DFT results

PET-OMat-S (machine-learned potential) run on zircon-type lutetium orthovanadate (I41/amd) finished: volume = 13.1 Å³ per atom [experiment: volume 12.80 Å³/atom (298 K, diffraction)]